Computed values

Task: estimate the DFT-LDA result for NiAgGa2 in Amm2.
Answer: density of states within about 0.2 eV of the Fermi level 0.423 states/eV per atom and mean Fermi velocity 6.928 10⁵ m/s

Q: What does GGA-PBEsol give for CuCd in Fd-3m?
A: The density of states within about 0.2 eV of the Fermi level is 0.260 states/eV per atom and the mean Fermi velocity is 13.60 10⁵ m/s.

Task: estimate the rVV10 result for CoPbH3 in Cmcm (biaxial ε∥ = +2.4%, (010) plane).
Answer: density of states within about 0.2 eV of the Fermi level 0.482 states/eV per atom, energy relative to the unstrained cell 5.739 meV/atom and mean in-plane stress, positive in tension 3.120 GPa

Q: What does rev-vdW-DF2 give for Ni2GeSi in Pmc21 (biaxial ε∥ = +2.4%, (001) plane)?
A: The density of states within about 0.2 eV of the Fermi level is 0.343 states/eV per atom, the energy relative to the unstrained cell is 8.223 meV/atom and the mean in-plane stress, positive in tension is 4.545 GPa.

Experiment gives TaC (Fm-3m) a plasma energy of 7.9 eV (fit to optical phase data).
Q: What does GGA-PBEsol give for rocksalt TaC?
A: The density of states within about 0.2 eV of the Fermi level is 0.313 states/eV per atom, the mean Fermi velocity is 9.635 10⁵ m/s, the Drude plasma energy (mean over directions) is 8.301 eV and the resistivity times mean free path, ρλ (mean over directions) is 6.957 10⁻¹⁶ Ω m².

Q: What does DFT-LDA give for CuSn in P63/mmc (lattice parameters set to AuSn values)?
A: The density of states within about 0.2 eV of the Fermi level is 0.413 states/eV per atom and the mean Fermi velocity is 10.13 10⁵ m/s.

Task: estimate the DFT-LDA result for Ag2Li3F5 in I4/mmm (at a pressure of 3 GPa) (remark: doubtful).
Answer: density of states within about 0.2 eV of the Fermi level 0.218 states/eV per atom

Task: estimate the SCAN result for HfZr2Nb2N5 in I4mm (lattice parameters set to HfTa2Nb2N5 values).
Answer: density of states within about 0.2 eV of the Fermi level 0.310 states/eV per atom

Q: What does GGA-PBE give for LiIrAl2 in Fm-3m?
A: The density of states within about 0.2 eV of the Fermi level is 0.395 states/eV per atom and the mean Fermi velocity is 7.732 10⁵ m/s.

Q: What does GGA-PBE give for PbRuN2 in R3m?
A: The density of states within about 0.2 eV of the Fermi level is 0.613 states/eV per atom and the mean Fermi velocity is 2.347 10⁵ m/s.

Q: What does DFT-LDA give for Zn3SeTe2 in P-3m1?
A: The density of states within about 0.2 eV of the Fermi level is 0.411 states/eV per atom.

Task: estimate the GGA-PBEsol result for AuCu in Pmmn.
Answer: density of states within about 0.2 eV of the Fermi level 0.273 states/eV per atom and mean Fermi velocity 10.42 10⁵ m/s

Q: What does PBE+rVV10L give for TiMoAlC in P-3m1 ((0001)-plane biaxial strain: +3%, cell clamped out of plane)?
A: The density of states within about 0.2 eV of the Fermi level is 0.304 states/eV per atom.

Task: estimate the SCAN result for HfTiN2 in P4/mmm (at a pressure of 2 GPa).
Answer: density of states within about 0.2 eV of the Fermi level 0.386 states/eV per atom and mean Fermi velocity 7.804 10⁵ m/s

Task: estimate the SCAN result for TaNbS3Se in P3m1.
Answer: density of states within about 0.2 eV of the Fermi level 0.831 states/eV per atom

Task: estimate the GGA-PBE result for NbWCo6 in P-6m2.
Answer: density of states within about 0.2 eV of the Fermi level 0.954 states/eV per atom

Q: What does WC give for V2S5 in Cmmm (at a pressure of 1.5 GPa)?
A: The density of states within about 0.2 eV of the Fermi level is 0.527 states/eV per atom, the spin polarisation near the Fermi level is 17.83 % and the largest spin moment on one atom is 0.536 μB.

Q: What does GGA-PBEsol give for TaNbW2Mo2 in Amm2 (biaxial ε∥ = +0.8%, (100) plane)?
A: The density of states within about 0.2 eV of the Fermi level is 0.486 states/eV per atom, the energy relative to the unstrained cell is 2.940 meV/atom and the mean in-plane stress, positive in tension is 3.821 GPa.

Q: What does SCAN give for Pd6GeSi2 in P-6 (uniaxial [0001] strain of -1%) (remark: doubtful: the k-mesh, or the interpolation on it, may be too coarse)?
A: The density of states within about 0.2 eV of the Fermi level is 0.196 states/eV per atom.

Q: What does GGA-PBE give for DyPtBi in F-43m?
A: The density of states within about 0.2 eV of the Fermi level is 5.219 states/eV per atom, the mean Fermi velocity is 0.290 10⁵ m/s, the spin polarisation near the Fermi level is -96.95 % and the largest spin moment on one atom is 4.794 μB.

Q: What does GGA-PBEsol give for PtNiGeSi in Pmn21 (+0.8% uniaxial strain along [001])?
A: The density of states within about 0.2 eV of the Fermi level is 0.272 states/eV per atom, the energy relative to the unstrained cell is 0.445 meV/atom and the uniaxial stress, positive in tension is 1.224 GPa.

Task: estimate the DFT-LDA result for MoTaS4 in P-6m2.
Answer: density of states within about 0.2 eV of the Fermi level 0.395 states/eV per atom

Q: What does GGA-PBEsol give for Mn3Co3Si2 in P-4m2?
A: The density of states within about 0.2 eV of the Fermi level is 1.044 states/eV per atom, the spin polarisation near the Fermi level is -29.27 % and the largest spin moment on one atom is 2.226 μB.

Q: What does r²SCAN give for SrP2 in I4/mmm?
A: The density of states within about 0.2 eV of the Fermi level is 0.556 states/eV per atom and the mean Fermi velocity is 6.310 10⁵ m/s.